In$_{5}$CuO$_{8}$ in F$\bar{4}$3m, +1% uniaxial strain along [001] | r2SCAN meta-GGA | density of electronic states g(E) within roughly 0.4 eV on either side of the Fermi level: 0.205 states/eV per atom | energy difference ΔE with respect to the unstrained lattice: 0.370 meV per atom | axial stress under uniaxial loading (tensile positive): 0.977 GPa
Ir$_{2}$CoSi$_{6}$ in I4/mmm | PET-OMat-S (machine-learned potential) | lowest optical-branch frequency at the BZ center (negative for an imaginary mode): 84.79 cm^-1
SnPbO3 in Amm2 | DFT-LDA | harmonic mean of the directional hole effective masses: 0.885 m_0
VHfN$_{2}$ in P4/mmm | r2SCAN meta-GGA | density of electronic states g(E) within roughly 0.2 eV on either side of the Fermi level: 0.330 states/eV per atom | mean Fermi speed: 4.858 10⁵ m/s | electron spin polarization in an energy window around E$_{F}$: 42.63 % | highest spin magnetic moment among all atomic sites: 1.886 μB
Nb$_{5}$P$_{6}$ in P6$_{3}$/mcm | PET-OMat-S (machine-learned potential) | V/N: 17.2 Å³ per atom
ordered WGe$_{0.5}$Si$_{1.5}$ in Amm2, -0.75% biaxial strain in the (001) plane | DFT (PBEsol) | distance from Si to its farthest first-shell neighbor: 2.707 Å | strain component in the direction normal to (001): 0.305 %
Cr2CoTl in Fm-3m | optB86b-vdW | V/N: 15.0 Å³ per atom
MoSe2, sheet | DFT (PBE) | lowest optical-branch frequency at the BZ center (negative for an imaginary mode): 161.8 cm^-1
AlGaAg$_{2}$S$_{4}$ in Aem2 | SevenNet-l3i5+D3(BJ) (machine-learned potential) | V/N: 21.4 Å³ per atom
Pt$_{3}$IrMo$_{4}$ in Pmm2 | PET-MAD-S 1.6 (machine-learned potential) | V/N: 15.0 Å³ per atom
ordered Mg$_{0.5}$Zn$_{0.5}$O in Cm | DFT-LDA | CBM effective mass: 0.25 m_0
WNbO4 in Cmmm | DFT (PBEsol) | theoretical band-gap energy: 0.00 eV
NiCo$_{2}$Si$_{6}$ in C2/m, Immm order | vdW-DF-cx | density of electronic states g(E) within roughly 0.4 eV on either side of the Fermi level: 0.232 states/eV per atom
fluorite-type platinum dialuminide in Fm$\bar{3}$m | WC | V/N: 17.4 Å³ per atom [experiment: volume = 17.20 Å³/atom (diffraction)]
Ni$_{6}$PtIrSi$_{8}$ in Pm | PET-OMat-S (machine-learned potential) | modulus of rigidity (Hill average): 70.19 GPa | VRH Young's modulus: 185.3 GPa | polycrystalline Poisson's ratio ν (Hill average): 0.320 | longitudinal sound velocity v$_{l}$ (polycrystalline): 5.846 km s⁻¹ | transverse elastic wave velocity in the polycrystal: 3.009 km s⁻¹ | Debye temperature from elastic constants: 427.6 K
Lu3CuS3Te2 in P-62m, +1.5% biaxial strain in the (10-10) plane | DFT (PBE) | V/N: 36.8 Å³ per atom